First-principles data

tetragonal As1 Br5 Rb2 [I4mm, No. 107] by HISS → calculated E_g^dir 3.949 eV
orthorhombic cadmium mercury selenide Cd₂HgSe₃ [Cmc2₁, No. 36] by DD-r2SCANH → calculated E_g^dir 1.182 eV
trigonal rubidium lanthanum tin bromide RbLaSnBr₆ [P312, No. 149], +2% equibiaxial strain in (11-20), other strain components zero by DFT (PBEsol) → calculated E_g^dir 3.146 eV
hexagonal ordered Mg₀.₇₅Hg₀.₂₅O [P-6m2, No. 187] by r2SCAN meta-GGA → calculated E_g^dir 0.248 eV
LiC2O2 [C2/m], +2% biaxial strain in the (010) plane, other dimensions held by HISS → calculated E_g^dir 4.837 eV, strain energy per atom 3.135 meV/atom, mean in-plane stress σ_∥ (positive = tensile) 2.186 GPa
alpha-BaHfP₂O₈ by DD-r2SCANH → calculated E_g^dir 9.023 eV
tetragonal As1 Ga2 In1 P2 [I-4m2, No. 119], at a pressure of 2 GPa by GW (G₀W₀@r2SCAN) → calculated E_g^dir 1.823 eV
tetragonal ordered Cd₀.₅Zn₀.₅Se [P-4m2, No. 115], +2% equibiaxial strain in (001), other strain components zero by DFT-LDA → calculated E_g^dir 0.610 eV; vs experiment: unstrained Cd0.5Zn0.5Se (alloy, F-43m): band gap 2.1 eV (experimental value quoted from Adachi's 2009 compilation)
tetragonal magnesium calcium telluride MgCaTe₂ [P4/mmm, No. 123] by r2SCAN0 → calculated E_g^dir 2.402 eV
rhombohedral ordered AlP₀.₅Sb₀.₅ [R3m, No. 160], +2.4% equibiaxial strain in (0001), other strain components zero by WC → calculated E_g^dir 0.216 eV
tetragonal calcium tungsten oxide CaWO₄ [I4₁/a, No. 88], +3% uniaxial deformation along [001] by DD-RSH-CAM → calculated E_g^dir 7.554 eV
rhombohedral Ge1 Sc2 Te4 [R-3m, No. 166] by HSE06 hybrid DFT → calculated E_g^dir 1.548 eV
orthorhombic tridymite (SiO₂) [C222₁, No. 20], +1.6% [100] uniaxial strain, lateral dimensions fixed by M06-SX → calculated E_g^dir 7.890 eV; vs experiment: unstrained SiO2 (P42/mnm): optical gap 8.75 eV (single crystal, 290 K, optical absorption threshold)
cubic intermetallic MgZrIrGa [F-43m, No. 216] by rSCAN → calculated E_g^dir 1.485 eV
tetragonal Cd3 S2 Se1 [P-4m2, No. 115] by HSE06 hybrid DFT → calculated E_g^dir 1.776 eV
trigonal cesium tin hydride Cs₂SnH₆ [P-3m1, No. 164] by r2SCANh → calculated E_g^dir 2.710 eV
trigonal barium zinc oxide BaZnO₂ [P3₁21, No. 152], -1% uniaxial deformation along [1-100] by DFT-LDA → calculated E_g^dir 2.330 eV
zinc blende BeSe, +0.5% equibiaxial strain in (001) by DSH+SOC → calculated E_g^dir 5.748 eV; vs experiment: unstrained BeSe (zincblende, F-43m): smallest direct gap 5.5 eV (direct gap at zone centre)
tetragonal silver indium aluminum telluride AgIn₄AlTe₈ [P-42m, No. 111] by HSE06 hybrid DFT → calculated E_g^dir 1.218 eV
hexagonal cadmium sulfide CdS [P6₃mc, No. 186], at a pressure of 1.5 GPa by HSE06 hybrid DFT → calculated E_g^dir 2.266 eV; vs experiment: CdS (zincblende, F-43m) at ambient pressure: band gap 2.4 eV (300 K, direct)
orthorhombic N [Immm, No. 71], at a pressure of 4.5 GPa by vdW-DF3-opt1 → calculated E_g^dir 6.808 eV; vs experiment: N2 (Pa-3): optical gap 8.5 eV (film, 6 K, VUV absorption)
orthorhombic magnesium tin oxide MgSn₂O₅ [Cmcm, No. 63] by HSE06 hybrid DFT → calculated E_g^dir 3.771 eV
Li2BaO2 [P-3m1] by B3PW91 → calculated E_g^dir 5.122 eV
orthorhombic F1 O1 Sb1 [Pna2₁, No. 33] by GW (G₀W₀@PBEsol) → calculated E_g^dir 5.547 eV
orthorhombic Cd1 S2 Se1 Te1 Zn3 [Pmm2, No. 25] by DFT-LDA → calculated E_g^dir 0.792 eV
cubic lithium yttrium rhodium arsenide LiYRhAs [F-43m, No. 216] by r2SCAN50 → calculated E_g^dir 2.491 eV
rhombohedral Mg4 O1 Te3 [R3m, No. 160] by N12 → calculated E_g^dir 0.761 eV
rhombohedral ordered Si₀.₇₅Ge₀.₂₅O₂ [R-3, No. 148] by r2SCAN meta-GGA → calculated E_g^dir 3.713 eV
zinc blende CdTe [F-43m, No. 216], +3% shear, axes [001] and [110] by MN15 → calculated E_g^dir 2.331 eV, strain energy per atom 1.723 meV/atom, shear stress component 0.541 GPa; vs experiment: unstrained CdTe (zincblende, F-43m): band gap 1.49 eV (298 K, direct)
orthorhombic cadmium mercury zinc selenide CdHg₃ZnSe₅ [Imm2, No. 44], at a pressure of 8 GPa by B3PW91 → calculated E_g^dir 1.014 eV
MgBi2O6 [C2/m] by HISS+SOC → calculated E_g^dir 2.676 eV; vs experiment: MgBi2O6 (trirutile, P42/mnm): band gap 1.61 eV
Ba4SeTe3 [Pmmm], -2.4% biaxial strain in the (001) plane by r2SCANh → calculated E_g^dir 2.358 eV